{"formula": "Mo2BC", "sg": "Cmcm", "xc": "r²SCAN+D3", "bulk modulus K [GPa]": 342}
{"formula": "filled skutterudite Fe₄CeP₁₂", "expt.": "bulk modulus 162 GPa (filled skutterudite, high-pressure X-ray diffraction)", "xc": "B3LYP", "bulk modulus K [GPa]": 144}
{"formula": "paraelectric SbSI", "xc": "SCAN, Reuss's bound, as under hydrostatic pressure", "bulk modulus K [GPa]": 16}
{"formula": "AgYbGe", "sg": "P6̄2m, no. 189", "xc": "OFR2", "bulk modulus K [GPa]": 82}
{"formula": "orthorhombic GaLaO₃", "sg": "Pnma, no. 62", "expt.": "bulk modulus 165 GPa (second-order Birch-Murnaghan fit to published V-P data)", "xc": "vdW-DF3-opt2, under hydrostatic pressure", "bulk modulus K [GPa]": 165}
{"formula": "SnZr₂C MAX phase", "xc": "revPBE+D3", "bulk modulus K [GPa]": 143}
{"formula": "BaFeSi4O10", "sg": "P4/ncc", "expt.": "bulk modulus 62 GPa (gillespite I (tetragonal), single crystal, isothermal, static compression)", "xc": "AM05", "bulk modulus K [GPa]": 85}
{"formula": "Re₂C", "sg": "P6₃/mmc, no. 194", "expt.": "bulk modulus 375 GPa (single crystal, single-crystal XRD under compression)", "xc": "r²SCAN, Reuss's bound at 300 K", "bulk modulus K [GPa]": 412}
{"formula": "wurtzite CuH", "expt.": "bulk modulus 72.5 GPa (298 K, DAC XRD compression)", "xc": "LAK", "bulk modulus K [GPa]": 97}
{"formula": "PtAs2", "sg": "Pa-3", "expt.": "bulk modulus 224 GPa (cubic pyrite, powder, synchrotron X-ray diffraction in diamond anvil cell)", "xc": "vdW-DF2", "bulk modulus K [GPa]": 93}
{"formula": "bcc Fe", "expt.": "bulk modulus 173 GPa (single crystal, from single-crystal elastic constants)", "xc": "DFT (PBEsol)", "bulk modulus K [GPa]": 227}
{"formula": "rocksalt SnTe", "sg": "Fm3̄m, no. 225", "expt.": "bulk modulus 42 GPa (NaCl type, mean cation polyhedral modulus, equals crystal's by symmetry)", "xc": "DFT-LDA", "bulk modulus K [GPa]": 51}